First-principles data

Calculations on a two-dimensional structure of ordered YCI$_{0.5}$Br$_{0.5}$ (space group Cm, monoclinic) (number of layers: 2) with PBE+D3(BJ) yield an average nearest-neighbor distance ⟨d$_{NN}$⟩ of 2.210 Å, a vertical distance between the top and bottom atoms of 16.91 Å and a mean spacing of neighbouring layers of 10.10 Å. Calculations on a (10-10) slab of HfZr$_{2}$S$_{6}$ (space group P-3m1, trigonal) (d$_{slab}$ = 8.1 Å) with SCAN (remark: doubtful: it includes the strain energy of another functional's geometry) yield a surface energy of 0.1 J m⁻². Calculations on CoNi$_{3}$Si$_{4}$ (space group P2$_{1}$/m, monoclinic) with PBE yield a separation of the closest pair of atoms of 2.260 Å. In the lab, C (P63/mmc) shows a work function of 4.8 eV (film, 7 layers, Kelvin probe force microscopy in ultra-high vacuum). Calculations on a two-dimensional structure of C (carbon) (space group R-3m, rhombohedral) (number of layers: 5) with r2SCAN yield an electron work function of 4.3 eV.